rhombohedral TaNi<sub>4</sub> (R-3m, rhombohedral)
functional: PBEsol
mean density of states in a window of roughly ±0.2 eV centred on E<sub>F</sub>: 1.553 states/eV per atom
DOS spin polarization near E<sub>F</sub>: -50.33 %
G<sub>H</sub>: 67.94 GPa
Young's modulus (Voigt–Reuss–Hill average): 183.2 GPa
elastic stiffness coefficient c<sub>11</sub>: 297.1 GPa
elastic stiffness coefficient c<sub>12</sub>: 166.7 GPa

orthorhombic V<sub>3</sub>MnIr<sub>4</sub> (Cmmm, orthorhombic)
functional: r2SCAN
remark: doubtful
mean density of states in a window of roughly ±0.2 eV centred on E<sub>F</sub>: 0.656 states/eV per atom
DOS spin polarization near E<sub>F</sub>: -20.16 %
largest on-site spin moment: 3.323 μ_B

rhombohedral Ta<sub>2</sub>ZnC (R-3m, rhombohedral), same cell size and shape as Mo<sub>2</sub>ZnC
functional: HSEsol+SOC
mean density of states in a window of roughly ±0.2 eV centred on E<sub>F</sub>: 0.118 states/eV per atom

monoclinic V<sub>2</sub>MoTe<sub>6</sub> (C2/m, monoclinic), [100] axis strained uniaxially by -0.75%
functional: LDA
remark: doubtful
mean density of states in a window of roughly ±0.2 eV centred on E<sub>F</sub>: 0.424 states/eV per atom

monoclinic PdTaNbTe<sub>6</sub> (Cm, monoclinic)
functional: HSE06
mean density of states in a window of roughly ±0.2 eV centred on E<sub>F</sub>: 0.204 states/eV per atom

BaZn2Bi2 (I4/mmm), +0.5% uniaxial strain along [110]
functional: revTPSS
mean density of states in a window of roughly ±0.2 eV centred on E<sub>F</sub>: 0.259 states/eV per atom

tetragonal Nb<sub>5</sub>MoSn<sub>2</sub> (P-4m2, tetragonal)
functional: WC
mean density of states in a window of roughly ±0.2 eV centred on E<sub>F</sub>: 1.173 states/eV per atom

trigonal Ti<sub>2</sub>S<sub>3</sub>Te (P3m1, trigonal), pressure: 2 GPa
functional: r2SCAN+rVV10
mean density of states in a window of roughly ±0.2 eV centred on E<sub>F</sub>: 0.317 states/eV per atom

Fe2Ir4Au3 (C2/m)
functional: HSE06
mean density of states in a window of roughly ±0.2 eV centred on E<sub>F</sub>: 0.492 states/eV per atom
DOS spin polarization near E<sub>F</sub>: -32.02 %
largest on-site spin moment: 3.583 μ_B

tetragonal V<sub>3</sub>MoC<sub>4</sub> (P4/mmm, tetragonal), same cell size and shape as V<sub>3</sub>CrC<sub>4</sub>
functional: HSE06
mean density of states in a window of roughly ±0.2 eV centred on E<sub>F</sub>: 0.391 states/eV per atom
G<sub>H</sub>: 293.3 GPa
Young's modulus (Voigt–Reuss–Hill average): 724.7 GPa
elastic stiffness coefficient c<sub>11</sub>: 843.7 GPa
elastic stiffness coefficient c<sub>12</sub>: 340.4 GPa
elastic stiffness coefficient c<sub>13</sub>: 191.7 GPa

Cu7Sn3 (C2/m), -1.5% uniaxial strain along [001]
functional: vdW-DF2
mean density of states in a window of roughly ±0.2 eV centred on E<sub>F</sub>: 0.311 states/eV per atom

TaPt2S3Se3 (Cm), +3.6% biaxial strain in the (100) plane
functional: HSE06+D3(BJ)
mean density of states in a window of roughly ±0.2 eV centred on E<sub>F</sub>: 0.299 states/eV per atom

MnGe (P213), +2% biaxial strain in the (111) plane, other dimensions held
functional: HSE06
mean density of states in a window of roughly ±0.2 eV centred on E<sub>F</sub>: 0.424 states/eV per atom
DOS spin polarization near E<sub>F</sub>: -39.22 %
largest on-site spin moment: 3.353 μ_B
lab value: unstrained MnGe (B20, P213): ordered moment = 1.81 μB (for Mn, neutron powder diffraction)

orthorhombic Mg<sub>2</sub>Zn<sub>2</sub>S<sub>3</sub>Te (Pmmm, orthorhombic)
functional: WC
mean density of states in a window of roughly ±0.2 eV centred on E<sub>F</sub>: 0.102 states/eV per atom

hexagonal Hf<sub>4</sub>MgN<sub>2</sub>O (P-6m2, hexagonal)
functional: r2SCAN
mean density of states in a window of roughly ±0.2 eV centred on E<sub>F</sub>: 0.283 states/eV per atom

UReB3 (P63/mmc), +0.8% uniaxial strain along [11-20]
functional: r2SCAN
mean density of states in a window of roughly ±0.2 eV centred on E<sub>F</sub>: 0.674 states/eV per atom
E<sub>strain</sub>: 1.240 meV atom⁻¹
σ (uniaxial, tension positive): 4.072 GPa